1. Ce1 Pd2 Si2 (space group I4/mmm), biaxially strained by -2.4% in the (001) plane: DFT-PBEsol volume 16.7 Å³ per atom
2. CoPd (space group P-6m2), +1.5% uniaxial strain along [0001]: DFT (r2SCAN) magnetic moment per atom 1.16 μ_B/atom; vs expt.: unstrained CoPd (phase not stated): saturation moment per atom = 1.16 μB
3. Ge4STe3 (space group Pm), +3% biaxial strain in the (010) plane: r²SCAN+rVV10 volume 27.2 Å³ per atom
4. MgPbZrHfO6 (space group I-4): DFT (r2SCAN) hole effective mass (harmonic mean over directions) 0.901 m₀
5. zinc-blende InP, biaxially strained by +2% in the (001) plane: DFT-PBEsol volume 25.7 Å³ per atom; vs expt.: unstrained InP (F-43m): volume = 25.03 Å³/atom (diffraction)
6. As1 In2 P1 (space group Pm), Pm configuration, 56% heteroatomic pairs: DFT-PBEsol (remark: doubtful: the gap is so narrow that the bands may be crossed or inverted) computed band gap 0.08 eV
7. Ba1 O6 Pt2 Sr1 (space group P-6m2): DFT-PBEsol electron effective mass 0.88 m₀
8. Mo1 Se6 W1 (space group Pmma), P = 1 GPa: PBE+D3(BJ) length of lattice vector a 9.186 Å, b lattice parameter 9.144 Å, lattice parameter c 5.898 Å, crystallographic density Dx 5.052 g/cc, average nearest-neighbor distance 2.338 Å, shortest Mo nearest-neighbour distance 2.240 Å
9. Ge1 Ni1 Pt1 Si1 (space group Pmc21), +3% axial strain in the [001] direction: DFT-PBEsol volume 14.1 Å³ per atom
10. Ga4 S2 Se1 Te1 (space group P3m1): SevenNet-0+D3(BJ) (machine-learned potential) modulus of rigidity (Hill average) 11.68 GPa, E_VRH 30.05 GPa, elastic stiffness constant C11 56.15 GPa, elastic stiffness constant C12 22.10 GPa, elastic stiffness constant C13 10.82 GPa, elastic stiffness constant C33 28.35 GPa
11. As1 Cu4 P3 Zn4 (space group P-43m), biaxially strained by +1.5% in the (001) plane: DFT (LDA) volume 14.6 Å³ per atom
12. Fe3CoPt4 (space group C2/m): PET-OMat-S (machine-learned potential) (remark: without LO-TO splitting) maximum zone-center phonon frequency (no LO-TO splitting) 236 cm^-1